Calculated properties

When SrSnSb$_2$O$_8$ (C2/m, No. 12) is calculated with r2SCAN+D3(BJ)-ATM, the calculated energy gap is 2.26 eV. When ordered In$_{0.5}$Ga$_{0.5}$SeI (Cm, No. 8) is calculated with HSE06+D3(BJ), the calculated energy gap is 2.00 eV. When CsScTe$_2$ (R-3m, No. 166) is calculated with mTASK, the calculated energy gap is 2.07 eV. When wurtzite CdSe (P6$_3$mc, No. 186) is calculated with optB86b-vdW, the calculated energy gap is 0.48 eV. Experimentally, it has a band gap of 1.74 eV (α, 298 K). We ran HSE03 on Ba2Sc2AsP (Imma) and found that its calculated energy gap is 0.00 eV. When SrZnO2 (R-3m) (+1% biaxial strain in the (10-10) plane) is calculated with vdW-DF, the calculated energy gap is 2.15 eV. In the lab, SrZnO2 (Pnma) shows a band gap of 3.95 eV (nanostructure, optical absorption edge). We ran B1WC on CsTiO6Cl (P312) (-2.4% biaxial strain in the (0001) plane) and found that its calculated energy gap is 2.94 eV. We ran HISS on Mo$_4$N$_3$ (I4/mmm, No. 139) (on the lattice of Nb4N3) and found that its calculated energy gap is 0.00 eV. We ran DFT-PBEsol on TiCoSi (P4/nmm, No. 129) (at 10 GPa) and found that its calculated energy gap is 0.00 eV. We ran DD-RSH-CAM on Li$_4$OBr$_2$ (I4/mmm, No. 139) (+2.25% uniaxial strain along [110], other dimensions held) and found that its calculated energy gap is 7.64 eV. When ZnInAl3 (Cm) is calculated with HSEsol, the calculated energy gap is 0.00 eV. We ran r2SCAN+D3(BJ) on AlGeSe (R-3m, No. 166) and found that its calculated energy gap is 1.09 eV. When CsRbLi$_4$BiSb (Pmm2, No. 25) (at 8 GPa) is calculated with DFT-HSE06, the calculated energy gap is 1.60 eV. When Ga$_3$PAs$_2$ (I-4m2, No. 119) (+1.2% biaxial strain in the (001) plane) is calculated with DFT-PBEsol, the calculated energy gap is 0.68 eV. When Sr2AuSb (Fm-3m) is calculated with WC, the calculated energy gap is 0.56 eV. When Mo$_3$CuAl$_2$ (Pm, No. 6) (on the lattice of Ti3CuAl2) is calculated with mBEEF, the calculated energy gap is 0.00 eV. When HfRuBr$_6$ (P-31m, No. 162) is calculated with HSE06+D3, the calculated energy gap is 3.10 eV. When stannite Cu$_2$ZnSiTe$_4$ is calculated with DD-RSH-CAM, the calculated energy gap is 1.21 eV. When it is measured, the band gap is 1.47 eV (stannite, 300 K, direct). When gamma-InSe is calculated with evGW0@r2SCAN, the calculated energy gap is 1.38 eV. Experiment gives it a band gap of 1.25 eV (γ, single crystal, 298 K, PL peak energy, exfoliated multilayer flake about 20 nm thick, photoluminescence). When CoCu$_5$ (P4/mmm, No. 123) (+2.25% uniaxial strain along [001], other dimensions held) is calculated with optB88-vdW, the calculated energy gap is 0.00 eV. We ran r2SCAN+D3(BJ) on tetradymite-type Sb2SeTe2 (R-3m) (+6.75% shear strain between [1-100] and [0001]) and found that its calculated energy gap is 0.16 eV. Experimentally, unstrained Sb2SeTe2 (R-3m) has a band gap of 0.34 eV (296 K, optical transmission). We ran M06-SX on BaMnSn (P4/nmm, No. 129) and found that its calculated energy gap is 0.19 eV. We ran HISS on Ni$_6$In$_2$N (Fm-3m, No. 225) and found that its calculated energy gap is 0.00 eV. We ran optB88-vdW on ordered ZrS$_{1.5}$Te$_{0.5}$ (Pm, No. 6) and found that its calculated energy gap is 0.00 eV.